HSE06 run on TlLi₂ (Cmcm), In atom occupying a Tl lattice site, 1 in 12 finished: density of states within about 0.4 eV of the Fermi level = 0.259 states/eV per atom
HSE06 run on Cu₄RhTa (F4̄3m), Pd atom occupying a Cu lattice site, 25% Pd finished: density of states within about 0.4 eV of the Fermi level = 0.427 states/eV per atom
PBEsol run on RuCo₃V₄ (Im3̄m) finished: density of states within about 0.4 eV of the Fermi level = 1.148 states/eV per atom, spin polarisation near the Fermi level = 34.00 %, largest spin moment on one atom = 1.246 μB, energy of mixing from VRu and VCo in the Pm-3m structure = -2.318 meV/atom
PBEsol run on ZnPd₄Mn₃ (I4/mmm) finished: density of states within about 0.4 eV of the Fermi level = 0.382 states/eV per atom, largest spin moment on one atom = 3.901 μB
r2SCAN+D3(BJ) run on NbTi₄ZrN₆ (P3m1), neutral missing N atom (site 4 of 6), 48-atom cell (remark: doubtful: the cells may differ in a second way, such as a distortion that only some of them made, so their differences needn't come from the stated change) finished: density of states within about 0.4 eV of the Fermi level = 0.390 states/eV per atom
PBEsol run on In₄N₂PAs (R3m), S atom occupying a N lattice site (site 2 of 2), 1 in 8 finished: density of states within about 0.4 eV of the Fermi level = 0.126 states/eV per atom
mBEEF run on Y6IrRhO14 (C2) finished: density of states within about 0.4 eV of the Fermi level = 0.566 states/eV per atom
LDA run on Hf2N (P-3m1) finished: density of states within about 0.4 eV of the Fermi level = 0.689 states/eV per atom
optPBE-vdW run on SrAu4Sb (F-43m), neutral Sr vacancy, 24-atom cell finished: density of states within about 0.4 eV of the Fermi level = 0.424 states/eV per atom
PBEsol run on Ag₃AuY₄ (P4/mmm), neutral missing Ag atom (site 1 of 2), 32-atom cell finished: density of states within about 0.4 eV of the Fermi level = 0.813 states/eV per atom
HISS run on Ti3TaAl4 (C2/m) finished: density of states within about 0.4 eV of the Fermi level = 0.449 states/eV per atom
PBEsol run on CuZrGeAs (P4/nmm) finished: density of states within about 0.4 eV of the Fermi level = 0.201 states/eV per atom
HSE06 run on orthorhombic CuSrO₂, Se atom occupying a Cu lattice site, 1 in 8 finished: density of states within about 0.4 eV of the Fermi level = 0.129 states/eV per atom
PBEsol run on Zr4InN (P2/m), neutral Zr interstitial, 24-atom cell (remark: doubtful: the average over energy may be far from the value at the Fermi level itself, and can even change the other way) finished: density of states within about 0.4 eV of the Fermi level = 0.755 states/eV per atom
HSE06 run on Zr4RhGe (I422) finished: density of states within about 0.4 eV of the Fermi level = 0.742 states/eV per atom
HISS run on ZnHf₄N₂ (P2₁/m) finished: density of states within about 0.4 eV of the Fermi level = 0.233 states/eV per atom
r2SCAN+SOC run on ordered BaAg₂Ga₁.₅Al₀.₅ (C222) finished: density of states within about 0.4 eV of the Fermi level = 0.562 states/eV per atom
r2SCAN+SOC run on PdRuLa₂ (Fm3̄m), neutral Ru-on-La antisite defect, 32-atom cell finished: density of states within about 0.4 eV of the Fermi level = 0.640 states/eV per atom
HSE06 run on AlGa₃N₃As (Cm) finished: density of states within about 0.4 eV of the Fermi level = 0.039 states/eV per atom
PBEsol run on InCu₃ (C2/m), Ga atom occupying an In lattice site, 1 in 8 finished: density of states within about 0.4 eV of the Fermi level = 0.283 states/eV per atom
HISS run on Zn₉Ca₂Sr (C2/m), Hg atom occupying a Zn lattice site (site 3 of 3), 1 in 27 finished: density of states within about 0.4 eV of the Fermi level = 0.332 states/eV per atom
LDA (VWN) run on β-molybdenum digermanide finished: density of states within about 0.4 eV of the Fermi level = 0.265 states/eV per atom
r2SCAN+SOC run on AlZr₂Sc (P4/mmm), Hf atom occupying a Zr lattice site, 12.5% Hf finished: density of states within about 0.4 eV of the Fermi level = 0.951 states/eV per atom
optB88-vdW run on tetragonal spinel nickel chromite finished: density of states within about 0.4 eV of the Fermi level = 1.040 states/eV per atom, spin polarisation near the Fermi level = 6.76 %, largest spin moment on one atom = 2.577 μB [experiment: NiCr2O4 (Fddd): ordered moment = 1.83 μB (for Ni, 2 K, neutron powder diffraction)]
PBEsol run on Nb3AsTe3 (P63/m), I substituting for Te, 1 in 18 finished: density of states within about 0.4 eV of the Fermi level = 0.454 states/eV per atom
HSE06 run on Zn₅AlY₄ (Amm2) finished: density of states within about 0.4 eV of the Fermi level = 0.636 states/eV per atom
PBEsol run on Ti₂Si₃ (Fmmm), vanadium atom occupying a Ti lattice site (11-fold site), 1 in 12 finished: density of states within about 0.4 eV of the Fermi level = 0.395 states/eV per atom
r2SCAN run on Bi₂Sc₂K₂Se (I4/mmm), neutral missing Sc atom, 35-atom cell (remark: doubtful: the cell, or its vacuum, may be too small for this result) finished: density of states within about 0.4 eV of the Fermi level = 0.283 states/eV per atom
WC run on ordered Cu₇In₀.₅Ga₀.₅ (P4/mmm) finished: density of states within about 0.4 eV of the Fermi level = 0.282 states/eV per atom
HSE06 run on CaLa5 (P4/mmm), Hf substituting for Ca, 1 in 4 finished: density of states within about 0.4 eV of the Fermi level = 1.211 states/eV per atom
SCAN+rVV10 run on VHf₃C₂As₂ (P3m1), neutral H in an interstitial position, 32-atom cell finished: density of states within about 0.4 eV of the Fermi level = 0.381 states/eV per atom
PBEsol run on CrWMo₂Ta₂N₆ (Cm) finished: density of states within about 0.4 eV of the Fermi level = 0.424 states/eV per atom, energy of mixing from Ta2Mo3CrN6 and Ta2W3CrN6 in the C2/m structure = 0.500 meV/atom